Computed values

* Rb₃BaYZrSb₄ (P1): HSE06 calculated minimum direct band gap 1.16 eV, bandgap calculated with spin–orbit coupling (SOC) 1.13 eV
* SiS2 (I41/acd): HSE06 calculated minimum direct band gap 3.50 eV
* KAlTaN₃ (Cc): HSE06 calculated minimum direct band gap 3.48 eV, bandgap calculated with spin–orbit coupling (SOC) 3.47 eV
* LaNbO₄ (lanthanum niobate) (P2₁): r2SCAN calculated minimum direct band gap 3.49 eV; vs experiment: LaNbO4 (C2/c): optical gap 4.35 eV (from a fit that allows for excitons, at an unstated temperature, by diffuse reflectance, on a powder)
* ZnGaAsS (R3m): HSE06 calculated minimum direct band gap 1.93 eV, bandgap calculated with spin–orbit coupling (SOC) 1.81 eV
* V₂WO₆ (P-31m): r²SCAN+U calculated minimum direct band gap 0.77 eV
* Y₆IrO₁₂ (R-3): HSE06 calculated minimum direct band gap 2.21 eV, bandgap calculated with spin–orbit coupling (SOC) 2.03 eV
* Pd₂B₂O₅ (Pmma): HSE06 calculated minimum direct band gap 2.54 eV
* CdInSbTe (R3m): HSE06 calculated minimum direct band gap 0.73 eV
* CuCdMnPtO₆ (Pmma): HSE06 calculated minimum direct band gap 1.61 eV
* As2TeSe2 (R-3m): r²SCAN+D4 calculated minimum direct band gap 0.37 eV
* Li2HgGeTe4 (I-42m): HSE06+D3 calculated minimum direct band gap 1.35 eV, mass density 5.75 g/cc
* Li₂O₂ (lithium peroxide) (P4₂/mnm): HSE06 calculated minimum direct band gap 5.82 eV; vs experiment: Li2O2 (P63/mmc): optical gap 3.0 eV (powder, 295 K, UV/Vis diffuse reflectance)
* SnSO₄ (stannous sulfate) (P-1): HSE06 calculated minimum direct band gap 4.52 eV, bandgap calculated with spin–orbit coupling (SOC) 4.43 eV
* Cs₂AgSbTe₄ (Fddd): HSE06 calculated minimum direct band gap 0.48 eV, bandgap calculated with spin–orbit coupling (SOC) 0.32 eV
* Li₂CdSi (F-43m): HSE06 calculated minimum direct band gap 1.31 eV